Computed values

Formula	Symmetry	System	measured	Theory	Remark	Result
ordered Sn$_{0.5}$Si$_{1.5}$GeC	Pmm2	biaxially strained by +2.4% in the (001) plane	-	MACE-MPA-0 (machine-learned potential)	doubtful: it relaxed to a cell whose proportions differ from the given one's by over 8%	energy relative to the unstrained cell 6.309 meV/atom; mean in-plane stress, positive in tension 2.547 GPa
PbS$_5$Zn$_4$	I$\bar{4}$m2	-	-	r2SCAN	-	hole mass (harmonic mean over directions) 0.451 m_e
LuNaSSe	I4$_1$md	uniaxially strained by +0.5% along [110]	-	PBE+D3	-	computed smallest direct gap 1.969 eV
AlIn$_2$O$_6$Sc	P$\bar{6}$m2	-	-	PBEsol	-	energy of formation -2.5 eV/atom
Li3NbS4	P-43m	-	-	PBEsol	-	volume 27 Å³/atom
C$_2$N$_3$Ti$_5$	I4/mmm	uniaxially strained by -1.5% along [001]	-	PET-OMat-S (machine-learned potential)	-	energy relative to the unstrained cell 3.383 meV/atom; uniaxial stress, positive in tension -7.562 GPa
CdCoF$_4$	Cmmm	antiferromagnetic order between adjacent (110) planes	-	PBEsol+U	-	net moment 0.0 μB/atom
FeO$_3$Sb	R3c	+1% biaxial strain parallel to (0001), zero out-of-plane strain	-	revTPSS	-	computed smallest direct gap 1.191 eV
cadmium carbonate	Pnma	-	-	PBE	doubtful	hole mass (harmonic mean over directions) 2.215 m_e
BiCu$_2$S$_3$	P2$_1$/c	uniaxially strained by +0.75% along [100]	-	PBEsol	-	computed band gap 0.0 eV
NiSe	F-43m	-	-	rev-vdW-DF2	-	density of states within about 0.2 eV of the Fermi level 1.017 states/eV per atom; energy relative to the P4/nmm structure 35.17 meV/atom
B1 yttrium phosphide	-	-	-	PBE	-	bulk modulus 86 GPa
HgIPZn	Pmm2	-	-	LDA	-	volume 27 Å³/atom
Ge$_4$Ni$_2$PdPt	Pm	+2% biaxial strain parallel to (001), zero out-of-plane strain	-	TPSS	doubtful: the average over energy may be far from the value at the Fermi level itself, and can even change the other way	density of states within about 0.2 eV of the Fermi level 0.310 states/eV per atom
ordered Hf$_{0.5}$Ti$_{0.5}$N	C2/m	-	-	PBEsol	-	volume 10 Å³/atom
Hf3TiO8	P-43m	-	-	LDA	doubtful	hole mass (harmonic mean over directions) 2.529 m_e
tantalum diselenide	P6$_3$/mmc	-	-	PBE+D3(BJ)	-	elastic constant C33 61.30 GPa; elastic constant C44 9.19 GPa; Poisson's ratio (Hill average) 0.279
HfTiS4	P3m1	-	-	r²SCAN+D3(BJ)	-	density 4.679 g/cm³; mean distance to the nearest neighbour 2.479 Å; lattice constant a 3.526 Å; lattice constant c 11.69 Å; mean distance from the Ti site to its 6 nearest neighbours 2.446 Å
As$_4$Li$_7$V	C2/c	-	-	PBE	-	net moment 0.0 μB/atom
HfZr2TiO8	C222	+2% biaxial strain in the (001) plane	-	HSE06	-	computed band gap 4.6 eV
Cd$_2$HgTe$_3$	I$\bar{4}$m2	-	-	PBEsol	-	lattice constant a 4.597 Å; lattice constant c 19.35 Å; density 6.562 g/cm³; mean distance to the nearest neighbour 2.805 Å
Sc4InN5	I4/m	-2.4% biaxial strain in the (100) plane	-	PBE	-	mean in-plane stress, positive in tension -10.60 GPa
Nb$_2$PdSi$_4$Zr	Pm	-	-	PBEsol	-	density 6.541 g/cm³; mean distance to the nearest neighbour 2.487 Å; lattice constant a 4.973 Å; lattice constant b 3.678 Å; lattice constant c 6.885 Å; β of the conventional cell 91.88 °
ordered W$_{0.5}$Mo$_{0.5}$Si$_2$	P2	-	-	PET-OMat-S (machine-learned potential)	-	energy of formation -0.4 eV/atom
N$_3$Nb$_2$Si	P$\bar{3}$m1	biaxially strained by -2.4% in the (0001) plane	-	SevenNet-l3i5 (machine-learned potential)	-	energy relative to the unstrained cell 21.32 meV/atom; mean in-plane stress, positive in tension -14.33 GPa
Pb$_4$Se$_5$Sn	I$\bar{4}$m2	-	-	PBEsol	-	density of states within about 0.2 eV of the Fermi level 0.235 states/eV per atom
wurtzite beryllium oxide	-	biaxially strained by -0.5% in the (0001) plane	-	Tersoff (force field)	-	energy relative to the unstrained cell 0.640 meV/atom; mean in-plane stress, positive in tension -2.786 GPa
KLaZr2O6	Pmm2	-	-	PBEsol	-	volume 14 Å³/atom
nickel disilicide	Fm$\bar{3}$m	uniaxially strained by +2% along [111]	unstrained NiSi2 (Fm-3m): volume = 13.17 Å³/atom (diffraction)	LDA	-	volume 13 Å³/atom
AgCoCu$_2$	C2/m	biaxially strained by +1% in the (001) plane	-	PBE	-	density of states within about 0.2 eV of the Fermi level 0.872 states/eV per atom; mean Fermi velocity 2.923 10⁵ m/s; spin polarisation near the Fermi level -61.52 %; largest spin moment on one atom 1.596 μB; energy relative to the unstrained cell 1.073 meV/atom; mean in-plane stress, positive in tension 1.478 GPa
CsPbBr3	I4/mcm	-	-	PBEsol	-	energy relative to the Pnma structure 7.84 meV/atom
InNb$_6$Tl	Pm$\bar{3}$	-	-	PBE	-	density of states within about 0.2 eV of the Fermi level 1.491 states/eV per atom